DFT results

triclinic MoN2F4 in P-1 | r2SCAN+rVV10 | lattice parameter a 3.263 Å | lattice constant b 4.481 Å | c-axis lattice parameter 7.574 Å | mass density 3.029 g/cm³ | ⟨dNN⟩ 1.686 Å | distance from fluorine to the closest atom in its first coordination shell 1.874 Å
wurtzite aluminum monophosphide, +1.6% (0001) biaxial strain | HSE06 | calculated energy band gap 2.61 eV [expt.: unstrained AlP (zincblende, F-43m): band gap 2.4 eV (indirect)]
Nb2IrAl3 in P63/mmc | r2SCAN+rVV10 | E_form -0.71 eV/atom
rhombohedral TaV2C2 in R-3m | r2SCAN+SOC | density of states N(E) averaged over approximately EF ± 0.2 eV 0.493 states/eV per atom
trigonal CaAlSnH in P3m1 | mTASK | me* 0.27 mₑ
orthorhombic Rb2CuBr3Cl in Amm2 | GGA-PBEsol (remark: not the ground state; without LO-TO splitting) | highest optical phonon frequency at Γ 276 cm^-1
orthorhombic Ca2Zn4B4ON in Cmmm | HSE06 | E_form -0.37 eV/atom
Sr3AsIBr2 in P4/mmm | MS-B86bl | me* 0.39 mₑ
tetragonal ordered Rb2S0.5Se0.5 in P4/mmm | PET-OMat-S (machine-learned potential) | elastic stiffness constant C44 5.70 GPa | Poisson's ratio from the Hill-averaged bulk and shear moduli 0.296 | polycrystalline longitudinal sound velocity 2.820 km/s | aggregate shear-wave velocity VS 1.517 km/s | Debye temperature (elastic) 144.7 K
TiVGe2Si2 in C2, on the lattice of TiNbGe2Si2 | HSEsol | calculated energy band gap 0.00 eV
hexagonal Sc4SnO2Se in P-6m2 | HISS | calculated energy band gap 0.00 eV
monoclinic BeMg3S4 in Cm | r²SCAN | mean electronic dielectric constant ε∞ 4.048 | directionally averaged long-wavelength refractive index 2.012
orthorhombic Zr2AuZn in Pmmm | HSE06 | E_form -0.36 eV/atom
tetragonal Ti2ZrZn3 in P4/mmm, at the lattice parameters of Ti2NbZn3 | r²SCAN | ⟨dNN⟩ 2.736 Å | average nearest-neighbor distance at the 12-coordinate Zr site 2.870 Å
rhombohedral PtTe in R-3m, +1.6% (0001) biaxial strain | OFR2 | calculated energy band gap 0.00 eV [expt.: unstrained PtTe (R-3m): band gap 0 eV (a metal, no gap)]
rhombohedral Ca3Al2Te6 in R3 | HSE06 | calculated energy band gap 1.48 eV
orthorhombic caesium nitrite in Imm2 | r²SCAN (remark: doubtful) | hole effective mass mh* harmonically averaged over directions 2.978 mₑ
cubic chromium ditelluride in Pa-3 | r2SCAN+rVV10 | magnetic moment per atom 0.95 μB/atom [expt.: CrTe2 (P-3m1): saturation moment per atom 0.5667 μB]
hexagonal ordered In1.5Al0.5O3 in P-6m2 | MACE-MPA-0 (machine-learned potential) | elastic stiffness constant C44 76.41 GPa | Poisson's ratio from the Hill-averaged bulk and shear moduli 0.330 | polycrystalline longitudinal sound velocity 6.345 km/s | aggregate shear-wave velocity VS 3.194 km/s | Debye temperature (elastic) 457.3 K
trigonal In4Ga2Sb5As in P3m1 | r²SCAN | E_form -0.24 eV/atom
trigonal LaPbSbO6 in P312 | GGA-PBEsol | me* 0.49 mₑ
cubic SrCaSc4O8 in F-43m, +2.25% (110) biaxial strain | GGA-PBEsol | lowest zone-center optical phonon frequency (negative if imaginary) 144.2 cm^-1
monoclinic ordered Hf0.5Zr0.5O2 in Pc, -1% (001) biaxial strain | r²SCAN | volume per atom 11.1 Å³/atom
PNS in P32 | r²SCAN | mass density 2.609 g/cm³ | ⟨dNN⟩ 1.742 Å | lattice parameter a 5.329 Å | c-axis lattice parameter 5.980 Å | average nearest-neighbor distance at the 2-coordinate S site 2.118 Å